{"formula": "AlBiSc₂O₆", "sg": "No. 187", "case": "at 16 GPa", "xc": "DFT-PBE", "calculated direct band gap [eV]": 1.594}
{"formula": "MgAl2O4", "sg": "R3m", "xc": "DFT-PBE", "average volume per atom [Å3/atom]": 9.7, "experiment": "MgAl2O4 (Fd-3m): volume = 9.45 Å³/atom (diffraction)"}